First-principles data

When ScPdSb (F-43m) is measured, the band gap is 0.23 eV. Calculations on half-Heusler ScPdSb [F4̄3m] with GW (G0W0@PBEsol) yield a calculated band-gap energy of 0.45 eV.